Computed values

We ran DFT-HSE06 on CdGeAsP [No. 24] and found that its mean atomic volume is 23.8 A^3/atom.
When ScFe6Al6 [Immm] is calculated with DFT-r2SCAN, the mean atomic volume is 13.7 A^3/atom.
We ran r²SCAN+U on CuFeO3 [No. 65] and found that its mean atomic volume is 10.4 A^3/atom.
When IrGa4Al [No. 140] is calculated with DFT-r2SCAN, the mean atomic volume is 16.6 A^3/atom.
We ran DFT-r2SCAN on Ca5Ge2Bi [No. 140] and found that its mean atomic volume is 28.7 A^3/atom.
We ran HSEsol on Zn2GeS4 [No. 82] and found that its mean atomic volume is 20.1 A^3/atom.
As measured, RbCuO2 (Cmcm) has a volume of 19.50 Å³/atom (diffraction). When RbCuO2 [Cmcm] is calculated with r²SCAN+U+rVV10, the mean atomic volume is 18.9 A^3/atom.
In the lab, Mn3WO6 (R-3) shows a volume of 11.96 Å³/atom (diffraction). When Mn3WO6 [R-3] is calculated with DFT-r2SCAN, the mean atomic volume is 11.7 A^3/atom.
When CsGaO2 [Fd-3m] is calculated with DFT-HSE06, the mean atomic volume is 18.7 A^3/atom.
When Li5BiS4 [No. 10] is calculated with DFT-HSE06, the mean atomic volume is 17.9 A^3/atom.
When VBO4 [I-4] is calculated with r²SCAN+rVV10, the mean atomic volume is 13.2 A^3/atom.
When CuMgInTe3 [No. 20] is calculated with r²SCAN+rVV10, the mean atomic volume is 31.0 A^3/atom.
Measurements on TiZn3 (Pm-3m) find a volume of 15.20 Å³/atom (diffraction). We ran DFT-r2SCAN on Cu3Au-type TiZn3 and found that its mean atomic volume is 14.6 A^3/atom.
We ran DFT-r2SCAN on Ni7Al [No. 225] and found that its mean atomic volume is 10.8 A^3/atom.
We ran vdW-DF-cx on Li2WS4 [No. 111] and found that its mean atomic volume is 27.0 A^3/atom.
We ran HSE06+D3 on BaPH [R3m] and found that its mean atomic volume is 23.4 A^3/atom.